Q: What does DFT (PBE) give for Lu2MnS4 (Fd-3m) (+1.5% uniaxial strain parallel to [110])?
A: The net moment is 0.71 μB per atom.

Task: estimate the PBE+D2 result for NiVN2Br2 (P-6m2).
Answer: net moment 0.40 μB per atom

Q: What does DFT (PBE) give for VNbC2 (P-6m2) (-4.5% (0001) biaxial strain)?
A: The net moment is 0.11 μB per atom.

Q: What does PBE+U give for CuMnTi2F11 (C2/m)?
A: The net moment is 0.33 μB per atom.

Q: What does DFT (PBEsol) give for CoNiCu (I4mm) (+0.5% uniaxial strain parallel to [110])?
A: The net moment is 0.73 μB per atom.

Q: What does DFT (PBE) give for MnS2 (Pa-3)?
A: The net moment is 0.33 μB per atom.

Task: estimate the DFT (r2SCAN) result for KNiHfF7 (Cmcm).
Answer: net moment 0.20 μB per atom

Q: What does DFT (PBE) give for Bi2FeGaO6 (R3)?
A: The net moment is 0.50 μB per atom.

Q: What does DFT (PBE) give for Ba3Mn4Pt4 (Cmcm)?
A: The net moment is 0.00 μB per atom.

Task: estimate the SCAN result for CoNiAl (P3m1).
Answer: net moment 0.65 μB per atom

Q: What does DFT (PBEsol) give for ScTiBiAlO6 (R3) (+1.6% (0001) biaxial strain)?
A: The net moment is 0.06 μB per atom.

Task: estimate the hybrid DFT (HSE06) result for HfTi2TaO8 (Imm2).
Answer: net moment 0.08 μB per atom

Task: estimate the PBE+U result for RbSrVO4 (P212121).
Answer: net moment 0.00 μB per atom

Q: What does AM05+U give for Sc2MnS4 (Fd-3m)?
A: The net moment is 0.71 μB per atom.

Task: estimate the PBE+D3(BJ)+U result for Nd2O2Se (P-3m1) (remark: not the ground state).
Answer: net moment 1.20 μB per atom

Task: estimate the DFT (PBE) result for Nb3V2N5 (C2/m) (remark: not the ground state).
Answer: net moment 0.16 μB per atom

Q: What does DFT (PBE) give for Mn3Al (I4/mmm) (-2% (001) biaxial strain)?
A: The net moment is 0.39 μB per atom.

Task: estimate the DFT (PBEsol) result for V2O2Te (I41md) (at 5 GPa).
Answer: net moment 0.12 μB per atom

Q: What does PW91 give for Cu3Au-type Ni3In?
A: The net moment is 0.15 μB per atom.

Q: What does PBE+U give for Ba5CoCr4O14 (P-3m1)?
A: The net moment is 0.38 μB per atom.

Q: What does DFT (r2SCAN) give for Na4Cr6TlO12 (P-1)?
A: The net moment is 0.74 μB per atom.

Task: estimate the BLYP result for cubic MnTi2O4 (under uniaxial strain of +1.5% in the [110] direction, other dimensions fixed).
Answer: net moment 0.50 μB per atom

Task: estimate the WC result for IrCo2Ni (P4/mmm) (at a pressure of 4 GPa).
Answer: net moment 0.96 μB per atom

Q: What does PBE+U give for Ag4V2O7 (P-3m1)?
A: The net moment is 0.00 μB per atom.

Task: estimate the DFT (r2SCAN) result for Mn2As (P4/nmm).
Answer: net moment 2.50 μB per atom

Q: What does DFT (PBEsol) give for CrCo2Al (Fm-3m) (+1.6% biaxial strain in the (001) plane)?
A: The net moment is 0.75 μB per atom.
Experiment gives unstrained CrCo2Al (Fm-3m) a saturation moment per atom of 0.325 μB (low temperature compared to Tc, SQUID magnetometry).

Task: estimate the hybrid DFT (HSE06) result for a sheet of VOBrI (on the lattice of NbOBrI).
Answer: net moment 0.25 μB per atom

Task: estimate the PBE+U result for CsMnGeO4 (Pna21).
Answer: net moment 0.57 μB per atom

Q: What does DFT (r2SCAN) give for L21 Co2FeGa?
A: The net moment is 1.29 μB per atom.
Experiment gives Co2FeGa (Fm-3m) a saturation moment per atom of 1.26 μB.

Task: estimate the optB86b-vdW+U result for Fe2OSe (Cmmm) (+2% (001) biaxial strain).
Answer: net moment 0.00 μB per atom

Task: estimate the DFT (PBEsol) result for PdNi (R-3m) (-2% (0001) biaxial strain).
Answer: net moment 0.52 μB per atom

Task: estimate the DFT (PBEsol) result for Fe2Pb (P63/mmc) (in the Fe2Ge lattice).
Answer: net moment 1.05 μB per atom